DFT (PBEsol) gives Cr3Rh4 (C2/m) a bulk modulus of 277 GPa.
DFT (PBEsol) predicts that NbAu (Cmme) has a bulk modulus of 185 GPa.
MACE-MPA-0 (machine-learned potential) predicts that Sc2O3 (R-3c) has a bulk modulus of 163 GPa. Experiment gives Sc2O3 (Ia-3) a bulk modulus of 198 GPa (single crystal, equation of state).
HSE06 hybrid DFT predicts that Cs2Ca2H2ClF3 (Fmmm) has a bulk modulus of 34 GPa.
PET-MAD-S 1.6 (machine-learned potential) gives ScPdAuAg (I-4m2) (remark: doubtful: it relaxed to a cell whose proportions differ from the given one's by over 8%) a bulk modulus of 113 GPa.
DFT (PBEsol) predicts that Mg2Sc2Zr (I4/mmm) has a bulk modulus of 55 GPa.
MACE-MPA-0 (machine-learned potential) predicts that Ca3Mg2Ga4 (C2/m) has a bulk modulus of 34 GPa.
r2SCAN meta-GGA predicts that Cd2Si2P3As (C2) has a bulk modulus of 80 GPa.
PET-OMAD-S+D3(BJ) (machine-learned potential) predicts that MgZn3Ga2P2N8 (P1) has a bulk modulus of 187 GPa.
MACE-MPA-0 (machine-learned potential) gives Pd6Cu2Ge (P-62m) a bulk modulus of 144 GPa.
GFN1-xTB (tight binding) gives GaAl3P3Sb (R3m) a bulk modulus of 71 GPa.
DFT (PBEsol) gives AgCuGa4 (P4/mmm) a bulk modulus of 80 GPa.
PET-OMAD-S (machine-learned potential) predicts that Sc4As2PS (Imma) has a bulk modulus of 90 GPa.
DFT (PBEsol) gives V3Cr5 (P4/mmm) a bulk modulus of 251 GPa.
PET-OMat-S (machine-learned potential) predicts that FeCoNi4 (Pmm2) has a bulk modulus of 185 GPa.
PET-OMat-S (machine-learned potential) gives Mn3Co (Fm-3m) a bulk modulus of 101 GPa.